Computed values

When Al1 Mn1 Ni6 (space group P4/mmm) is calculated with PET-OMat-S (machine-learned potential), the mean atomic volume is 11.2 Å³ per atom.
We ran DFT-HSE06 on Ge2 Sn1 Te3 (space group P1) and found that its calculated E_gap is 0.47 eV.
We ran DFT-PBE on Mg1 Pb2 S2 Se1 (space group Immm) (-2.4% biaxial strain in the (001) plane) and found that its mean atomic volume is 24.2 Å³ per atom.
We ran SevenNet-l3i5 (machine-learned potential) on O4 Ta1 Ti1 (space group Cmmm) and found that its mean atomic volume is 11.5 Å³ per atom.
When C4 Co1 Fe1 (space group R-3m) is calculated with DFT-r2SCAN, the calculated E_gap is 0.00 eV.
We ran DFT-r2SCAN on Cu1 Sb1 Sr1 (space group P6_3/mmc) (+2% biaxial strain in the (0001) plane) and found that its strain energy E_s is 8.595 meV per atom and its mean in-plane stress (negative in compression) is 2.645 GPa.
We ran DFT (LDA) on Rb2SrPbBr6 (space group P21/c) (-1.2% uniaxial strain along [100]) and found that its hole effective mass (harmonic mean over directions) is 0.500 mₑ.
We ran DFT-PBE on Cd4 S1 Se1 Te2 (space group R3m) (+3% biaxial strain in the (0001) plane) and found that its mean atomic volume is 33.1 Å³ per atom.
We ran DFT-HSE06 on WP (space group I41md) and found that its calculated E_gap is 0.00 eV. As measured, WP (Pnma) has a band gap of 0 eV (a metal, no gap).
When Al1 Ni1 S7 Y3 (space group P6_3) is calculated with DFT-PBE (remark: not the ground state; doubtful), the highest spin magnetic moment among all atomic sites is 0.036 Bohr magnetons.
When Ag1 Na2 O4 Sb1 (space group P-6m2) is calculated with DFT-PBE, the formation energy per atom is -0.98 eV per atom.
We ran DFT-r2SCAN on Mo1 Nb2 Ru9 (space group P4/mmm) (-4.5% biaxial strain in the (110) plane, other dimensions held) and found that its nearest-neighbor distance averaged over all atoms is 2.604 Å, its shortest Mo nearest-neighbour distance is 2.604 Å and its maximum first-shell Mo–neighbour separation r_max is 2.727 Å.
When Fe2 Pb1 Ru1 (space group Fm-3m) is calculated with DFT-PBEsol, the magnetic moment is 1.45 μB per atom.
When Hf1 O7 Sr3 Ti1 (space group I4mm) is calculated with MACE-MPA-0 (machine-learned potential) (remark: without LO-TO splitting), the highest-frequency Γ mode without LO–TO splitting is 702 1/cm.
We ran rev-vdW-DF2 on Ge2 Pb1 Sn1 Te5 (space group P3m1) (+1% biaxial strain in the (0001) plane) and found that its calculated E_gap is 0.00 eV.
We ran DFT-PBEsol on hexagonal gallium nitride and found that its Hill-averaged shear modulus G_H is 107.2 GPa, its VRH Young's modulus is 270.4 GPa, its c11 is 344.4 GPa, its c12 is 128.2 GPa and its c13 is 92.85 GPa. In experiments on it, the shear modulus is 120 GPa (isotropic average), the Young's modulus is 290 GPa, the C11 is 390 GPa (298 K), the C12 is 145 GPa (single crystal, 300 K) and the C13 is 106 GPa (single crystal, 300 K).
We ran DFT-PBEsol on Co3 Pt1 Si4 (space group Amm2) (+1.12% shear strain between [100] and [001]) and found that its nearest-neighbor distance averaged over all atoms is 2.333 Å, its shortest Si nearest-neighbour distance is 2.300 Å and its maximum first-shell Si–neighbour separation r_max is 2.830 Å.
We ran PBE+D3(BJ) on Al3 Ga5 Te8 (space group P3m1) (on the lattice of Ga5Al3Se8) and found that its nearest-neighbor distance averaged over all atoms is 2.480 Å and its mean bond length between the Te site and its 3 nearest neighbours is 2.576 Å.
When ZrTiO4 (space group Pmn21) (+0.8% biaxial strain in the (010) plane) is calculated with PET-OMat-S+D3(BJ) (machine-learned potential), the mean atomic volume is 19.2 Å³ per atom.
We ran DFT-r2SCAN on In1 Ni3 (space group I4/mmm) and found that its calculated E_gap is 0.00 eV. When In1 Ni3 (P63/mmc) is measured, the band gap is 0 eV (a metal, no gap).
When Fe8 Ni3 Pt1 (space group P-3m1) is calculated with DFT-r2SCAN, the magnetic moment is 2.17 μB per atom.
We ran DFT-PBE on sodium hexachlorotitanate (Na2TiCl6) (space group Fm-3m) (remark: doubtful) and found that its effective mass of electrons is 2.11 mₑ.
We ran PBE+U on Ni4 O7 Sr1 (space group C2/c) and found that its a is 13.74 Å, its cell length b is 9.297 Å, its lattice parameter c is 5.651 Å and its β (conventional cell) is 108.2 °.
We ran PET-MAD-S 1.6 (machine-learned potential) on Cd2 Se1 Te1 (space group P3m1) (remark: without LO-TO splitting) and found that its highest-frequency Γ mode without LO–TO splitting is 169 1/cm.
When Ga2 In1 P3 (space group P3m1) (at 8 GPa) is calculated with TASK, the hole effective mass (harmonic mean over directions) is 0.282 mₑ.
We ran DFT-PBEsol on sodium bismuth sulfide (NaBiS2) (space group R-3m) (+0.75% biaxial strain in the (0001) plane) and found that its strain energy E_s is 0.664 meV per atom and its mean in-plane stress (negative in compression) is 0.700 GPa.
We ran DFT-PBEsol on alpha-quartz SiO2 (space group P3221) and found that its formation energy per atom is -2.93 eV per atom. Measurements on it find a formation enthalpy of -910.9 kJ/mol (298 K, Kubaschewski thermochemical tables).
When Co2 Ni1 Ru1 Si8 (space group C2/m) is calculated with SevenNet-0 (machine-learned potential), the formation energy per atom is -0.44 eV per atom.
We ran SevenNet-l3i5 (machine-learned potential) on Al2 La1 Pb2 (space group P-3m1) and found that its c44 is 14.73 GPa, its ν_VRH is 0.355, its longitudinal sound velocity v_l (polycrystalline) is 3.113 km s⁻¹, its speed of sound (shear waves, polycrystal) is 1.475 km s⁻¹ and its Debye temperature (elastic) is 161.1 K.
When N7 Sc6 Y1 (space group R-3m) (-0.5% biaxial strain in the (0001) plane) is calculated with rSCAN, the calculated smallest valence-to-conduction band gap at the same k-point is 1.117 eV.
We ran DFT-r2SCAN on Ga2 In1 O6 Sc1 (space group R3) (remark: doubtful: it includes the strain energy of another functional's geometry) and found that its formation energy per atom is -2.42 eV per atom.
We ran HSE06@PBE on Br3 Cl1 Li4 (space group Pm-3m) (+2.25% shear strain between [001] and [110]) and found that its calculated E_gap is 6.25 eV.